DFT results

When LiSrSb [P4/nmm] is calculated with SCAN, the theoretical VBM–CBM gap is 1.0 eV.
When ZnTi6Si [P-6m2, hexagonal] is calculated with PET-OMat-S (machine-learned potential), the minimum optical phonon frequency ω_min at the Γ point (imaginary modes negative) is 100.7 cm^-1.
We ran PET-OMat-S (machine-learned potential) on GaZr2N [R-3m, rhombohedral] (in the unit cell of Ti2GaN) and found that its minimum optical phonon frequency ω_min at the Γ point (imaginary modes negative) is 172.7 cm^-1.
When ordered Hf2In0.5Al0.5 [P-6m2, hexagonal] (in the unit cell of Sc4InAl) is calculated with PBEsol, the ρλ figure of merit for c-axis transport is 11.72 10⁻¹⁶ Ω m².
When Al3Ti6CN2 [C2/m, monoclinic] (in the unit cell of Hf6Al3CN2) is calculated with PBEsol+DMFT, the largest persistent d-electron local moment in the paramagnet is 0.142 Bohr magnetons, the max. d-shell μ_inst is 1.565 Bohr magnetons and the quasiparticle mass enhancement 1/Z is 1.219.
When SrAg2Te2 [I4/mmm] is calculated with r2SCAN, the reciprocal of the direction-averaged inverse hole effective mass is 0.441 m_e.
We ran PBEsol on ZnCaGeS4 [I-4, tetragonal] and found that its ε_s is 12.
When TaHf2Se4Te2 [P3m1, trigonal] (-1% strain applied along the [1-100] axis) is calculated with rVV10, the minimum optical phonon frequency ω_min at the Γ point (imaginary modes negative) is 17.88 cm^-1.
We ran r2SCAN on TaSi2C3 [P3m1, trigonal] (+1% strain applied along the [0001] axis) and found that its minimum optical phonon frequency ω_min at the Γ point (imaginary modes negative) is 97.50 cm^-1.
When YMnFeGe2 [I-4m2] is calculated with r2SCAN, the net magnetization is 1.2 μB per atom.
We ran HISS on Cd2RbBO3BrCl [R3, rhombohedral] and found that its effective mass of electrons is 0.51 m_e.
When alpha-AuO2F6 (3 GPa) is calculated with SCAN+rVV10, the largest single-site spin moment (m_max) is 0.439 Bohr magnetons.
When Zn2Li2Ca3P4 [P-3m1, trigonal] is calculated with HSE06, the mean atomic volume is 19 Å3/atom.
We ran PBEsol on tetragonal yttrium dicarbide [I4/mmm, tetragonal] (-1% strain applied along the [110] axis) and found that its minimum optical phonon frequency ω_min at the Γ point (imaginary modes negative) is 334.2 cm^-1.
When PtNiSi [P3m1] is calculated with HSE06 (remark: without LO-TO splitting), the highest phonon wavenumber at q = 0 (without LO–TO splitting) is 379 cm^-1.
When MgNaRbO2 [C2/c, monoclinic] (+1.5% isotropic strain within the (001) plane) is calculated with evGW0@r2SCAN, the theoretical VBM–CBM gap is 5.2 eV.
When Sn2AlNaO6 [R3, rhombohedral] is calculated with r2SCAN, the mean atomic volume is 11 Å3/atom.
When SrCuAgSiSSe3 [P1] (on the lattice of SrCuAgGeSSe3) is calculated with r2SCAN, the theoretical VBM–CBM gap is 1.1 eV.
We ran HSE06+D3(BJ) on HgLiBr3 [C2/m, monoclinic] (+1% isotropic strain within the (001) plane) and found that its mean atomic volume is 28 Å3/atom.
When HP-bismuth oxide [P31c, trigonal] (+1.6% biaxial strain parallel to (0001), zero out-of-plane strain) is calculated with r2SCAN+D4, the theoretical smallest valence-to-conduction band gap at the same k-point is 2.125 eV. When unstrained Bi2O3 (β, tetragonal, P-421c) is measured, the band gap is 2.58 eV.
We ran HSE06+D3 on Al2SeS [P2/m] and found that its largest normal-mode wavenumber at the simulation cell's Brillouin-zone center is 487.5 cm^-1.
We ran r2SCAN on rhombohedral perovskite CuLaO3 (-1.5% biaxial strain parallel to (10-10), zero out-of-plane strain) and found that its mean distance to the closest neighbouring atom is 2.031 Å, its minimum first-shell distance around Cu is 1.918 Å and its maximum first-shell bond length around copper is 1.930 Å.
When BClBrI [P21/m] (at 2 GPa) is calculated with PET-OMat-S+D3(BJ) (machine-learned potential), the minimum optical phonon frequency ω_min at the Γ point (imaginary modes negative) is 40.11 cm^-1.
When PdNi2S4 [Cmmm, orthorhombic] is calculated with optB88-vdW, the theoretical VBM–CBM gap is 0.0 eV.
When ordered Sr0.5Ca0.5F2 [Cmmm, orthorhombic] is calculated with LDA, the ΔH_f is -4.1 eV/atom.
We ran r2SCAN on Rb2CsP [Fm-3m, cubic] (in the unit cell of CsRb2As) and found that its theoretical VBM–CBM gap is 1.2 eV.
When tin monosulfide [Pnma, orthorhombic] (-1.2% strain applied along the [001] axis) is calculated with HSE06, the theoretical smallest valence-to-conduction band gap at the same k-point is 1.143 eV. When unstrained SnS (orthorhombic puckered-layer (Pmcn), Pnma) is measured, the smallest direct gap is 1.28 eV (300 K, polarized reflection/transmission).
When chalcopyrite zinc silicon arsenide is calculated with PET-MAD-S 1.6 (machine-learned potential), the mean atomic volume is 22 Å3/atom.
When ordered InP0.2As0.8 [I-4m2, tetragonal] (-1.2% isotropic strain within the (001) plane) is calculated with TPSSh (remark: doubtful: the k-mesh, or the interpolation on it, may be too coarse), the theoretical VBM–CBM gap is 0.5 eV.
We ran r2SCAN on Zn2Pb2S3Se [R-3m, rhombohedral] and found that its D_calc is 6.917 g/cm³, its mean distance to the closest neighbouring atom is 2.740 Å, its a is 3.889 Å, its length of lattice vector c is 39.61 Å and its Zn-site bond length averaged over the 6 nearest neighbours is 2.623 Å.
When Pb2SnO4 [P1, triclinic] (+4.5% biaxial strain parallel to (001), zero out-of-plane strain) is calculated with r2SCAN+rVV10 (remark: without LO-TO splitting), the highest phonon wavenumber at q = 0 (without LO–TO splitting) is 628 cm^-1.
When SrHfO3 [R-3] (+2% biaxial strain in the (0001) plane, other dimensions held) is calculated with PBEsol, the theoretical VBM–CBM gap is 4.4 eV. Experiment gives unstrained SrHfO3 (cubic perovskite, Pm-3m) a band gap of 6.1 eV.